DFT results

compound; symmetry; case; method; share of the lattice thermal conductivity that is tunnelling between modes at 300 K by the Boltzmann equation in a learned potential [%]; share of the heat-carrying phonons' scattering that is by four-phonon collisions at 300 K by the Boltzmann equation in a learned potential [%]; free path beyond which half of the heat is carried at 300 K by the Boltzmann equation in a learned potential [nm]; lattice thermal conductivity along a at 300 K by the Boltzmann equation in a learned potential [W/(m K)]; lattice thermal conductivity along b at 300 K by the Boltzmann equation in a learned potential [W/(m K)]; lattice thermal conductivity along c at 300 K by the Boltzmann equation in a learned potential [W/(m K)]; experiment
orthorhombic Ca3CdO4; Pmmn; temperature: 300; Boltzmann equation in PET-MAD, on a structure that the potential relaxed and DFT didn't; 2.31; 7.1; 110.7; 26.55; 10.81; 9.70; -
monoclinic SrLaAl3O7; P21; temperature: 300; Boltzmann equation in PET-MAD, on a structure that the potential relaxed and DFT didn't; 18.43; 4.7; 43.5; 2.78; 3.24; 2.70; -
monoclinic Mg2Sn2As3P; C2; temperature: 300; Boltzmann equation in PET-MAD, on a structure that the potential relaxed and DFT didn't; 0.00; 9.0; 189.5; 13.36; 12.02; 11.98; -
CdZnS2; I-42d; temperature: 300, grain: 20; Boltzmann equation in PET-MAD, on a structure that the potential relaxed and DFT didn't; 1.45; 21.3; 178.7; 9.90; 9.90; 8.60; -
zircon-type LuVO4; -; temperature: 300; Boltzmann equation in PET-MAD, on a structure that the potential relaxed and DFT didn't; 5.55; 7.8; 25.0; 5.62; 5.62; 8.50; thermal conductivity 7.96 W/(m K) (zircon type, along a), thermal conductivity 8 W/(m K) (single crystal, along c, undoped, approximate literature average)
chalcopyrite AgGaSe2; I-42d; temperature: 300; Boltzmann equation in PET-MAD, on a structure that the potential relaxed and DFT didn't; 12.80; 26.6; 10.2; 0.99; 0.99; 0.81; thermal conductivity 1.1 W/(m K) (single crystal, in the basal plane), thermal conductivity 1 W/(m K) (single crystal, along c)
Y2CSe; R-3m; temperature: 300; Boltzmann equation in PET-MAD, on a structure that the potential relaxed and DFT didn't; 1.19; 8.9; 25.2; 9.00; 9.00; 11.59; -
tetragonal CdGeP2; I-42d; temperature: 300; Boltzmann equation in PET-MAD, on a structure that the potential relaxed and DFT didn't; 0.86; 10.5; 314.9; 13.47; 13.47; 12.79; thermal conductivity 0.11 W/(cm K) (polycrystal, 298.2 K, n-type, stoichiometric), thermal conductivity 11 W/(m K) (300 K)
monoclinic BiO2; C2/c; temperature: 300, grain: 20; Boltzmann equation in PET-MAD, on a structure that the potential relaxed and DFT didn't; 5.93; 8.6; 17.7; 5.15; 4.09; 5.51; -
orthorhombic Mg2SiO4; Pnma; temperature: 300, grain: 20; Boltzmann equation in PET-OMat, on a structure that the potential relaxed and DFT didn't; 6.00; 4.0; 21.8; 10.78; 5.07; 9.26; thermal conductivity 5.06 W/(m K) (forsterite), thermal conductivity 3 W/(m K) (forsterite, ceramic, approximate typical value)
tetragonal Cd4BeTe5; I-4; temperature: 300; Boltzmann equation in PET-MAD, on a structure that the potential relaxed and DFT didn't; 2.00; 18.8; 194.3; 4.33; 4.33; 4.12; -
triclinic K2Ni3Ge5O14; P-1; temperature: 300; Boltzmann equation in PET-OMat, on a structure that the potential relaxed and DFT didn't; 35.38; 11.7; 4.4; 1.32; 1.29; 1.42; -